Calculated properties

Crystal	Space group	System	Method	Remark	Result	expt.
MgZnHg4Se4Te2	Cm, monoclinic	external pressure of 4 GPa	DFT (PBEsol)	-	a 7.343 Å; b-axis length 12.69 Å; c-axis lattice parameter 6.959 Å; mass per unit volume 7.492 g cm⁻³; average nearest-neighbor distance 2.517 Å	-
TaNbN2	P-6, hexagonal	-	hybrid DFT (HSE06)	doubtful: it includes the strain energy of another functional's geometry	formation energy -1.3 eV per atom	-
ZrGe2	Fddd	-	PET-OMAD-S (machine-learned potential)	-	lowest zone-center optical phonon frequency (negative if imaginary) 91.99 cm^-1	-
LiBaAs	P-6m2, hexagonal	-	AM05	-	volume 27 Å3/atom	-
NbSi	Cmcm, orthorhombic	-	DFT (PBEsol)	-	B_0 198 GPa	-
YCuSe2	R-3m, rhombohedral	-	PET-MAD-S 1.6 (machine-learned potential)	-	lowest zone-center optical phonon frequency (negative if imaginary) 59.82 cm^-1	-
NaGaH	R-3m, rhombohedral	-	hybrid DFT (HSE06)	-	calculated minimum direct energy gap 0.402 eV	-
VPd2Zn	Fmmm, orthorhombic	-	MACE-MPA-0 (machine-learned potential)	-	Hill shear modulus 61.41 GPa; polycrystalline Young's modulus (Hill) 160.6 GPa; VRH Poisson's ratio 0.308; polycrystalline longitudinal sound velocity 4.851 km/s; polycrystalline shear wave velocity 2.556 km/s; Debye characteristic temperature from elastic data 348.6 K	-
YAuS2	P2/m	-	SevenNet-l3i5 (machine-learned potential)	-	volume 24 Å3/atom	-
HgMg3O4	P-4m2, tetragonal	-	hybrid DFT (HSE06)	-	mass per unit volume 5.346 g cm⁻³; average nearest-neighbor distance 2.010 Å; a 3.317 Å; c-axis lattice parameter 9.529 Å; ⟨d⟩ from the Hg site to its 4 NNs 2.246 Å	-
CdI2-type VI2	P-3m1	+1.5% uniaxial strain along [1-100]	PBEsol+DMFT	-	maximum PM-phase persistent d-shell moment 3.024 Bohr magnetons; largest instantaneous d-electron local moment 3.114 Bohr magnetons	-
RbLiCaSe2	I-4m2, tetragonal	-	hybrid DFT (HSE06)	-	calculated minimum direct energy gap 3.762 eV	-
Lu2In2Se5S	Cm, monoclinic	-	rVV10	-	⟨d⟩ from the Lu site to its 6 NNs 2.830 Å	-
LaY3Pd4O10	Pm, monoclinic	(001) in-plane biaxial strain of +1.2%	DFT (r2SCAN)	-	longest center-to-vertex distance in the Pd coordination polyhedron 2.074 Å; strain perpendicular to the (001) plane -1.327 %	-
tetragonal BaO2	I4/mmm	-2% uniaxial strain along [100]	GAM	-	volume 17 Å3/atom	unstrained BaO2 (I4/mmm): volume = 16.33 Å³/atom (diffraction)
Au3Cu	P6_3/mmc, hexagonal	-	DFT (PBEsol)	-	intrinsic resistivity at 300 K 4 μΩ cm	Au3Cu (disordered fcc (A1), Fm-3m): resistivity = 2.3 μΩ cm (298 K, phonon part only, residual resistivity subtracted)
M'-type gadolinium tantalate	-	+1.5% [010]/[100] shear strain	DFT (PBEsol)	without LO-TO splitting	top zone-centre optical mode 792 cm^-1	-
BaBiO2I	I4mm, tetragonal	-	r2SCAN+D4	without LO-TO splitting	top zone-centre optical mode 402 cm^-1	-
MnFe2Al	Fm-3m, cubic	cell parameters taken from MnFe2Ga	DFT (PBEsol)	-	calculated E_g 0.0 eV	-
Sc2Zn3Ge	R-3m	-	MACE-MPA-0 (machine-learned potential)	-	formation energy -0.4 eV per atom	-
CaMg2Se3	Immm, orthorhombic	-	DFT (LDA)	-	calculated minimum direct energy gap 2.083 eV	-
Li2HgBr4	I-42m, tetragonal	external pressure of 1.5 GPa	DFT (LDA)	-	orientationally averaged electronic relative permittivity ε_r,∞ 3.916; orientationally averaged refractive index in the long-wavelength limit 1.979; double refraction (n_e − n_o) -0.028	-
yuanjiangite (AuSn)	-	uniaxially strained by +0.5% along [11-20]	DFT (r2SCAN)	doubtful: the k-mesh, or the interpolation on it, may be too coarse	lowest zone-center optical phonon frequency (negative if imaginary) 48.65 cm^-1; electron-phonon mass enhancement parameter λ 0.542; mean free path l_e of conduction electrons at 300 K 9.742 nm	-
wurtzite gallium phosphide	P6_3mc, hexagonal	-	PET-MAD-S 1.6 (machine-learned potential)	-	lattice thermal conductivity (κ_xx + κ_yy + κ_zz)/3 at 300 K 100.7 W/mK; κ_L (⊥ c, 300 K) 102.9 W/mK; c-axis κ_lat at 300 K 96.41 W/mK; orientation-averaged phonon thermal conductivity at 300 K for isotopically pure material 109.4 W/mK	GaP (F-43m): thermal conductivity = 77 W/(m K) (300 K, handbook value), thermal conductivity = 100 W/(m K) (300 K); GaP (cubic, F-43m): thermal conductivity = 75.2 W/(m K) (298 K)